Calculated properties

CsPdBr3 (space group C2/m) | optB88-vdW | volume 35.5 Å³/atom
Al3Zr (space group P4/mmm) | PET-OMat-S (machine-learned potential) | volume 18.1 Å³/atom; vs measured: Al3Zr (I4/mmm): volume 17.28 Å³/atom (diffraction)
cubic perovskite CaSnO3 (space group Pm-3m) | rigid-ion Morse (force field) | volume 12.9 Å³/atom; vs measured: volume 10.97 Å³/atom (diffraction)
MgZn5O6 (space group P-3m1) | mBEEF (remark: doubtful: the cell isn't fully relaxed) | volume 9.8 Å³/atom
ordered Si0.5Ge0.125Sn0.375 (space group Amm2) | DFT-LDA | volume 24.4 Å³/atom
dolomite-type BaB2SnO6 | PET-MAD-S 1.6 (machine-learned potential) | volume 12.9 Å³/atom
CaCuMgSi2 (space group I-4m2) | PET-MAD-S 1.6 (machine-learned potential) | volume 18.5 Å³/atom
SbNbO4 (space group I41/a) | r²SCAN+rVV10 | volume 12.5 Å³/atom; vs measured: SbNbO4 (Pna21): volume 13.47 Å³/atom (diffraction)
ordered ZnSe0.6S0.2Te0.2 (space group Cm) | r2SCAN meta-GGA | volume 23.1 Å³/atom
ordered Sr0.8Ba0.2S (space group I4/mmm) | DFT (PBEsol) | volume 27.7 Å³/atom
FrNiH (space group Cmcm) | BEEF-vdW | volume 26.4 Å³/atom
MgCN2 (space group R-3m), -1% biaxial strain in the (0001) plane | MACE-MPA-0 (machine-learned potential) | volume 11.3 Å³/atom
Cs2SrF4 (space group I4/mmm), under biaxial strain of -1% in the (001) plane | r²SCAN+rVV10+SOC | volume 23.0 Å³/atom
CuHfN2 (space group I41/amd) | PET-OMat-S (machine-learned potential) | volume 11.6 Å³/atom
Zr6PtSi2 (space group P-62m) | rSCAN | volume 19.9 Å³/atom
YOsGe3 (space group I4mm) | PET-OMat-S (machine-learned potential) | volume 19.7 Å³/atom
Ba2ZnF6 (space group P-3m1), uniaxial strain ε = -0.75% along [0001] | r2SCAN meta-GGA | volume 14.5 Å³/atom
InSeO3F (space group P21/m) | r²SCAN+rVV10 | volume 14.8 Å³/atom
ordered Mg0.6Zn0.2Cd0.2 (space group Imm2), at 2 GPa | PET-OMat-S (machine-learned potential) | volume 20.5 Å³/atom
FrIBrCl (space group R3m) | DFT (PBEsol) | volume 37.6 Å³/atom
orthorhombic SiS2, uniaxial strain ε = +3% along [100] | PBEsol+D3(BJ) (remark: doubtful: it relaxed to a cell whose proportions differ from the given one's by over 8%) | volume 22.1 Å³/atom; vs measured: unstrained SiS2 (Ibam): volume 24.65 Å³/atom (diffraction)
V5In (space group Cmmm) | SG4 | volume 14.2 Å³/atom
TaIrRhZn (space group I-4m2) | OFR2 | volume 14.5 Å³/atom
TiNbMo6 (space group Amm2) | DFT (PBEsol) | volume 15.5 Å³/atom
Sr2Au4ZnGaIn2 (space group C222) | MACE-MPA-0 (machine-learned potential) | volume 23.9 Å³/atom
BaMn2Bi2 (space group I4/mmm), at 1 GPa | r2SCAN meta-GGA | volume 29.2 Å³/atom
TiMo7 (space group P4/mmm), under biaxial strain of -3% in the (001) plane | HISS | volume 14.7 Å³/atom
AlN (space group Fm-3m) | N12 | volume 8.0 Å³/atom; vs measured: AlN (P63mc): volume 10.43 Å³/atom (diffraction)
CaY2GeO6 (space group R-3) | PET-OMat-S (machine-learned potential) | volume 13.0 Å³/atom
BeInAlSe4 (space group I-4) | BEEF-vdW | volume 25.1 Å³/atom
InSnAs (space group F-43m) | MS2 | volume 27.6 Å³/atom
AgNCO (space group Cmcm), under biaxial strain of +0.8% in the (010) plane | r²SCAN+D3(BJ) | volume 14.8 Å³/atom